First-principles data

According to HSE03, Sn2As2Se5 (P-3m1) (+1.5% shear strain between [1-100] and [0001]) has a calculated electronic band gap of 0.26 eV.

According to sX-LDA, Li6PO5Cl (F-43m) has a calculated electronic band gap of 6.77 eV.

At the WC level, BaTiO3 (Amm2) shows a calculated electronic band gap of 2.32 eV. In experiments on BaTiO3 (P4mm), the band gap is 3.2 eV.

At the DFT-HSE06 level, Mo2Ru3Ni3 intermetallic (P-6m2) shows a calculated electronic band gap of 0.00 eV.